Calculated properties

* orthorhombic BiCuO2 in Pma2, No. 28, pressurized to 5 GPa: rev-vdW-DF2 volume 13.9 Å³ per atom
* orthorhombic AlPd3Ni3Ti5 in Imm2, No. 44, pressurized to 12 GPa: PBEsol density of states within about 0.4 eV of the Fermi level 0.991 states/eV per atom
* rhombohedral Ga4AlNP4 in R3m, No. 160: HISS+SOC calculated smallest direct gap 1.369 eV
* Hf3ZrO8 in Cc: r2SCAN mean electron effective mass 0.98 electron masses
* monoclinic Cu3IrAg4 in C2/m, No. 12: PBEsol density of states within about 0.2 eV of the Fermi level 0.414 states/eV per atom
* orthorhombic BaP2O4H4 in Ccce, No. 68, +1% [001] uniaxial strain, lateral dimensions fixed: r2SCAN+D4 mean electron effective mass 0.72 electron masses
* tetragonal Au2Mo3 in I4/mmm, No. 139: PBEsol lowest optical phonon at the zone centre (negative if imaginary) 110.9 cm⁻¹
* BAlN2 in Pca21, -1.5% biaxial strain in the (001) plane: r2SCAN lattice constant a 4.738 Å, lattice constant b 5.791 Å, lattice constant c 4.496 Å, density 3.543 g/cm³, mean distance to the nearest neighbour 1.646 Å, shortest distance from B to its first shell of neighbours 1.575 Å
* Lu2NBi in P4/nmm, at 2 GPa: PBEsol volume 20.7 Å³ per atom
* tetragonal CuLi2Cl3 in I4/mmm, No. 139: SCAN mean electron effective mass 0.42 electron masses
* monoclinic Zn2Ag3CuSr4 in Cm, No. 8, -1% biaxial strain parallel to (001): SG4 (remark: doubtful) density of states within about 0.2 eV of the Fermi level 0.508 states/eV per atom
* GaBN2 in P3m1, +1% biaxial strain in the (0001) plane: WC calculated smallest direct gap 3.344 eV
* BaMnSb2 in P4/nmm, on the lattice of SrMnSb2: PBEsol largest spin moment on one atom 3.477 μB [lab value: BaMnSb2 (I4/mmm): ordered moment 3.95 μB (for Mn, at 4 K, by neutron diffraction, on a single crystal)]
* tetragonal Ga3Ag4MgCa2 in P-4m2, No. 115: PET-OMat-S (machine-learned potential) (remark: doubtful: it relaxed to a cell whose proportions differ from the given one's by over 8%) formation energy -0.30 eV per atom
* tetragonal Co2FeMn3 in P4/mmm, No. 123: MEAM (force field) volume 11.6 Å³ per atom
* Ge4RuP4 in P1: MS2 calculated band gap 1.52 eV